{"compound": "tetragonal Ru4 Ti1", "space_group": "I4/m, tetragonal", "method": "mBEEF", "DOS near EF (about ±0.2 eV) [states/eV per atom]": 1.119}
{"compound": "orthorhombic Mg1 N1 Zr3", "space_group": "Pmmm, orthorhombic", "system": "-3.6% uniaxial strain along [100]", "method": "MN15-L", "calculated band gap Eg [eV]": 0.00}
{"compound": "monoclinic Ca1 Pb2 S2 Se1 Sr1 Te1", "space_group": "Pm, monoclinic", "method": "mBJ", "direction-averaged hole mass mh (harmonic mean) [m0]": 0.466}
{"compound": "orthorhombic Al2 In1 P3", "space_group": "Immm, orthorhombic", "method": "MS0", "calculated band gap Eg [eV]": 0.00}
{"compound": "Cs3TeO4F", "space_group": "P-43m", "system": "+1.5% biaxial strain in the (111) plane", "method": "r2SCAN meta-GGA", "lowest optical-branch frequency at the BZ center (negative for an imaginary mode) [cm⁻¹]": 27.50, "mean electronic dielectric constant ε∞": 2.432, "static refractive index n(0) averaged over directions": 1.560, "ne − no": 0.001}
{"compound": "monoclinic Li2 O3 Pd1", "space_group": "C2/m, monoclinic", "method": "B1WC", "calculated minimum direct energy gap [eV]": 3.169, "measured": "band gap = 2.29 eV (UV-vis diffuse reflectance)"}
{"compound": "rhombohedral B6 Nb1 W2", "space_group": "R-3m, rhombohedral", "method": "PET-MAD-S 1.6 (machine-learned potential)", "bulk modulus K [GPa]": 225}
{"compound": "tetragonal Ag1 Al1 Te2", "space_group": "P-4m2, tetragonal", "method": "DFT-LDA", "calculated minimum direct energy gap [eV]": 0.519, "measured": "Ag1 Al1 Te2 (chalcopyrite, I-42d): band gap = 2.27 eV (direct)"}
{"compound": "tetragonal C2 Cs1 Cu1", "space_group": "P4/mmm, tetragonal", "system": "on the lattice of RbCuC2", "method": "HISS+SOC", "calculated minimum direct energy gap [eV]": 2.941}
{"compound": "tetragonal As2 Hf1 Ti2 Zr1", "space_group": "I4mm, tetragonal", "system": "at 2.5 GPa", "method": "MACE-MPA-0 (machine-learned potential)", "remark": "without LO-TO splitting", "highest-frequency Γ mode without LO–TO splitting [cm⁻¹]": 311}
{"compound": "Sr2AlNbO6", "space_group": "I4/m", "method": "MACE-MPA-0 (machine-learned potential)", "cell volume per atom [A^3/atom]": 12.2}
{"compound": "Ni3Sn-type Ni3In", "system": "+3% biaxial strain in the (11-20) plane", "method": "r2SCAN meta-GGA", "total magnetic moment per atom [μB/atom]": 0.23}